Calculated properties

r2SCAN+rVV10 gives NaSi3As3 [No. 36] a volume of 23.6 Å³/atom. r²SCAN predicts that Ag3Au3Ge10P12 [No. 160] has a theoretical least direct gap of 0.72 eV. PBEsol predicts that W6O15N [Pm] (wavelength: 555, thickness: 200) has a redness a* of 30, a yellowness b* of 4, a chroma C* of 30, a share of sunlight that a flat surface absorbs of 57 %, a transmittance of daylight through a film 200 nm thick of 22 % and a width of the hyperbolic range of photon energy of 0.44 eV. PBEsol gives the Mg4Pd5Sn4 (110) surface [No. 215] a surface energy of 1.02 J/m2. PBEsol predicts that Zr6NbN8 [Fm-3m] has a volume of 12.2 Å³/atom. HSE06 predicts that AgAs2 [No. 12] has a volume of 23.6 Å³/atom. r²SCAN gives Ta2Zn3Al14Si [P4/mmm] a mean ε2 of the transitions between bands from 800 to 2500 nm of 89.9, a mean absorption of a small sphere in water from 700 to 1350 nm of 1.8 μm² per μm³ and a mean absorption of a small sphere in water from 400 to 700 nm of 7.1 μm² per μm³. r²SCAN predicts that MnIr2Se4 [No. 227] has a bulk modulus of 94 GPa. HSE06 gives K2FeGeO4 [No. 20] a highest vibration at Γ, without the longitudinal shift, in HSE06 of 801 cm⁻¹, a strength of the strongest infrared line in HSE06 of 660 km/mol per formula unit, a strength per volume of all the infrared lines in HSE06 of 31.51 km/mol per Å³, a share of the strongest infrared line in the strength of all, in HSE06 of 16 % and a frequency of the strongest infrared line in HSE06 of 707 cm⁻¹. r²SCAN predicts that antiferroelectric orthorhombic PbHfO3 has a volume of 14.1 Å³/atom. In experiments on it, the volume is 13.97 Å³/atom (diffraction). r²SCAN predicts that Ag3Sn4 [No. 166] has a density of 7.85 g/cm³, an energy above competing phases of 111 meV/atom, a cohesive energy of 2.96 eV/atom and a states at Fermi level of 0.39 per eV per atom. r2SCAN, without spin-orbit coupling, over all directions gives MgZn7O8 [F-43m] a mean electron mass of 0.23 m_e. the bands' velocities (r2SCAN, with PBEsol's spin-orbit correction) predicts that PdPtBe2 [No. 225] (spin-orbit: if heavy) has a plasma energy in r2SCAN, with any correction for spin-orbit coupling of 6.69 eV. r2SCAN+rVV10 gives the Cs6Ta5ReOCl2F32 (101) surface [No. 1] (alternative slab cut) a surface energy of 0.16 J/m2. r²SCAN predicts that CaYZn4 [No. 71] has a volume of 20.5 Å³/atom. r²SCAN gives the (201) surface of ScGaTeO6 [P42nm] a surface energy of 1.41 J/m2. r²SCAN predicts that Pb2Ru2O7 [No. 46] has a density of 8.48 g/cm³, an energy above competing phases of 19 meV/atom and a cohesive energy of 4.66 eV/atom. r²SCAN gives Ir2Te3 [Pbcn] a volume of 22.5 Å³/atom. r2SCAN, quasi-harmonic to first order gives BaCeO3 [Pnma] a mean linear thermal expansion at 300 K by r2SCAN of 9.1 10⁻⁶/K, a mean linear thermal expansion from 300 to 1000 K by r2SCAN of 9.8 10⁻⁶/K, a mean Grüneisen parameter at 300 K by r2SCAN of 1.50, a thermal pressure coefficient at 300 K by r2SCAN of 3.20 MPa/K, a thermal expansion along a at 300 K by r2SCAN of 5.9 10⁻⁶/K and a thermal expansion along b at 300 K by r2SCAN of 11.4 10⁻⁶/K. In experiments on it, the linear thermal expansion coefficient is 11.2 10⁻⁶/K (298 to 1000 K) and the linear thermal expansion coefficient is 11.2 10⁻⁶/K (perovskite, 298 to 1273 K, reducing conditions, dilatometry). Boltzmann equation in r2SCAN predicts that Be6Ge2SiO12 [No. 2] (temperature: 300) has a mean lattice thermal conductivity at 300 K by the Boltzmann equation in r2SCAN of 33.76 W/(m K), a lattice thermal conductivity in its worst direction at 300 K by the Boltzmann equation in r2SCAN of 29.48 W/(m K), a ratio of the best direction's lattice thermal conductivity to the worst's at 300 K by the Boltzmann equation in r2SCAN of 1.39, a mean width of the phonons, as a share of their frequency, at 300 K by the Boltzmann equation in r2SCAN of 0.40 % and a share of the lattice thermal conductivity that is tunnelling between modes at 300 K by the Boltzmann equation in r2SCAN of 1.00 %. ensemble Monte Carlo (on r2SCAN's valleys corrected by HSE06, with an input set by hand) gives Ga2Se5 [Pnn2] (bands: hse06, direction: fastest, kelvin: 300, field: 100, length: 50, height: 0.38) (remark: with an input chosen by hand) a maximum drift velocity of electrons of 0.73 10⁷ cm/s, a field at which electrons reach 90% of their maximum velocity of 82 kV/cm, a field at the electrons' peak velocity of 110 kV/cm, a fall of the electrons' velocity between the field of its maximum and twice that field of 20 %, a drift velocity of electrons at 100 kV/cm of 0.72 10⁷ cm/s and a mean energy of electrons at 100 kV/cm of 0.185 eV. optB86b-vdW predicts that ZnRe2O8 [No. 164] has a net moment of 0.00 μB/atom. HSE06 gives SrCaSn2O6 [Pmmn] a theoretical band gap of 4.28 eV. G0W0 from r2SCAN predicts that Ti3N [No. 167] has a lifetime of electrons at 2 eV by G0W0 of 3.9 fs, an inelastic mean free path of electrons at 2 eV by G0W0 of 1.0 nm, an inelastic mean free path of electrons at 5 eV by G0W0 of 0.2 nm, a lifetime of holes at 2 eV by G0W0 of 2.5 fs and an inelastic mean free path of holes at 2 eV by G0W0 of 0.5 nm.